DFT results

crystal & space group & case & theory & result & expt. \\
\hline
AgIn & P-6m2 & - & PBE & cell volume per atom 21 Å³/atom & - \\
In5As3Sb2 & I-4m2 & - & MACE-MPA-0 (machine-learned potential) & min. optical phonon freq. at Γ (imag. as negative) 37.07 cm-1 & - \\
karrooite (MgTi2O5) & Cmcm & - & PBEsol & cell volume per atom 11 Å³/atom & volume = 11.37 Å³/atom (diffraction) \\
silver copper sulfide & Cmcm & +3% (001) biaxial strain & HSE06 & theoretical direct band gap 1.210 eV & unstrained AgCuS (room-temperature orthorhombic (beta), Cmc21): band gap = 1.25 eV (powder, 300 K, diffuse reflectance) \\
BaMgHfZrO6 & Pmmm & - & PBE0 & theoretical electronic band gap 4.1 eV & - \\
L12 TiPt3 & Pm-3m & -0.5% (110) biaxial strain & PBEsol & cell volume per atom 15 Å³/atom & unstrained TiPt3 (Pm-3m): volume = 14.80 Å³/atom (diffraction) \\
InAgO & Cmme & - & LDA & cell volume per atom 17 Å³/atom & - \\
orthorhombic magnesium germanium nitride & - & ε_biax = -3% in the (001) plane, all other strains zero & PBE+D3(BJ) & energy relative to the unstrained structure 26.55 meV per atom; average in-plane normal stress (+ tensile, − compressive) -12.60 GPa & - \\